Calculated properties

Ca5Ge3O [Fmmm, #69] was studied in HSE06 hybrid DFT, where its density of states within about 0.4 eV of the Fermi level equals 0.428 states/eV per atom.
The (001) surface of beta-FeB [Pnma] (4.0 Å film) was studied in r2SCAN meta-GGA, where its net moment equals 1.09 μB per atom.
Nb_Y in tetragonal YC2 (1 in every 8 substituted) was studied in DFT (PBEsol), where its substitution energy equals 2.26 eV.
Within HSE06 hybrid DFT, Cu4BaP2(10-11) [R-3m, #166] (slab thickness = 6.9 Å) (remark: doubtful: it includes the strain energy of another functional's geometry) is found to have a surface energy of 0.76 J/m².
Within PET-OMat-S (machine-learned potential), Al5Cr4 [I4/mmm, #139] is found to have a volume of 14.1 Å³ per atom.
Within r2SCAN+rVV10, Al3Sc5(100) [I4/mmm, #139] (slab thickness = 6.5 Å) is found to have a surface energy of 1.46 J/m².
Au3Pt(110) [Pmmm, #47] (slab thickness = 9.3 Å) was studied in r2SCAN meta-GGA, where its density of states within about 0.2 eV of the Fermi level equals 0.397 states/eV per atom.
Within HSE06 hybrid DFT, V_N⁰ (site 5 of 6) in ordered Sc0.625Al0.375N [P4mm, #99] (32-atom host supercell) is found to have a calculated gap between filled and empty levels of 0.000 eV.
La6PAs5(010) [C2/m, #12] (slab thickness = 6.5 Å) was studied in HSE06 hybrid DFT, where its calculated band gap equals 0.00 eV.
Pd3Pt3S11Cl [C2/m, #12] (pair in the middle configuration) was studied in rVV10, where its interaction energy of the pair (negative for attraction) equals 0.306 eV.
Within r2SCAN+rVV10, V_Y⁰ in YNaP2S6 [P-1, #2] (40-atom supercell, referenced to the pure elements) (remark: doubtful: it includes the strain energy of another functional's geometry) is found to have a defect formation energy of 9.40 eV.
ordered LaIn0.5Ga0.5O3 [C2/m, #12] was studied in DFT (PBEsol), where its mean electron mass equals 0.43 electron masses.
ringwoodite (Mg2SiO4) was studied in HSE06 hybrid DFT, where its lattice constant a equals 8.057 Å, its density equals 3.574 g/cm³, its mean distance to the nearest neighbour equals 1.777 Å and its mean distance from Si to its 4 nearest neighbours equals 1.662 Å. When it is measured, a = 8.063 Å (diffraction) and the density is 3.56 g/cm³ (spinel, 298 K).
Within r2SCAN meta-GGA, Sr2N2F [C2/c, #15] is found to have a lattice constant a of 13.47 Å, a lattice constant b of 4.260 Å, a lattice constant c of 6.560 Å, a density of 4.120 g/cm³, a mean distance to the nearest neighbour of 2.007 Å and a β of the conventional cell of 107.9 °.
Within DFT-LDA, PbO2(110) [C2/m, #12] (slab thickness = 8.8 Å) (remark: doubtful: it includes the strain energy of another functional's geometry) is found to have a surface energy of 1.31 J/m².
Te_Se (next to 3 Y) in Y2La3Se6 [C2/m, #12] (1 in every 18 substituted) was studied in rVV10 (remark: doubtful: it relaxed to a cell whose proportions differ from the given one's by over 8%), where its density of states within about 0.4 eV of the Fermi level equals 0.383 states/eV per atom.